Within HISS, the (100) surface of NiHfAs2 (space group P4/nmm) (5.7 Å film) (remark: doubtful: it includes the strain energy of another functional's geometry) is found to have a surface formation energy of 1.55 J/m².
a (100)-oriented BaH₂TeO₂F₄ surface (space group Pmn2₁, #31) (film thickness 8.2 Å) was studied in r²SCAN, where its ionization potential equals 7.20 eV.
Ga substituting for B (site 5 of 5) in AlB₅N₆ (space group P3m1, #156) (Ga doping level: 5%) was studied in HSE06, where its unit-cell edge length a equals 2.661 Å, its c-axis lattice parameter equals 13.24 Å, its ⟨d⟩ from the doped site to its 4 NNs equals 1.818 Å and its ΔV/V (per-atom volumes) equals 3.183 %.
In experiments on GeAs2Te4 (R-3m), a = 4.083, c = 40.38 Å (trigonal). GeAs₂Te₄ (space group R-3m, #166) was studied in r2SCAN+rVV10, where its unit-cell edge length a equals 4.087 Å and its c-axis lattice parameter equals 40.42 Å.
the strontium iron ruthenium oxide SrFeRuO₆ (space group P312, #149) was studied in r²SCAN, where its volume per atom equals 13.2 Å³/atom.
Experimentally, bulk USi3 (Pm-3m) has a band gap of 0 eV (a metal, no gap). The (311) surface of uranium silicide USi₃ (space group Pm-3m, #221) (film thickness 12.0 Å) was studied in HSEsol, where its computed electronic band gap equals 0.00 eV.
Within HISS+SOC, the (110) surface of cesium iridium hydride Cs₃IrH₆ (space group Fm-3m, #225) (film thickness 12.7 Å) is found to have an electron affinity (EA) of 1.19 eV.
LaBrI₂ (space group P2₁/m, #11) was studied in r²SCAN, where its heat of formation equals -2.11 eV per atom.